DFT results

PET-OMat-S (machine-learned potential) run on ordered PbS₀.₅Se₀.₅ in P4/mmm, tetragonal, +1.2% biaxial strain in the (110) plane finished: average volume per atom = 29.2 Å3/atom
PET-OMAD-S+D3(BJ) (machine-learned potential) run on CuAu-ordered GaSb₀.₅As₀.₅ in P4̄m2, tetragonal, +0.75% biaxial strain in the (100) plane finished: average volume per atom = 24.9 Å3/atom
MACE-MPA-0 (machine-learned potential) run on LiSbSe₂ in P3m1, trigonal finished: average volume per atom = 29.5 Å3/atom
DFT (PBE) run on PbSnO₂Te in I4mm, tetragonal finished: average volume per atom = 21.1 Å3/atom
SevenNet-0 (machine-learned potential) run on rhombohedral BFO in R3c, rhombohedral, +2.4% biaxial strain in the (0001) plane finished: average volume per atom = 13.4 Å3/atom; vs expt.: unstrained BiFeO3 (R3c): volume = 12.48 Å³/atom (diffraction)
PET-OMAD-S (machine-learned potential) run on FeB-type hafnium monosilicide finished: average volume per atom = 16.7 Å3/atom; vs expt.: volume = 16.97 Å³/atom (diffraction)
DFT (PBE) run on HfNb2N3 in P2/m, at 10 GPa finished: average volume per atom = 10.7 Å3/atom
DFT-LDA run on ordered AlP₀.₅As₀.₅ in R3m, rhombohedral, at 1 GPa finished: average volume per atom = 21.2 Å3/atom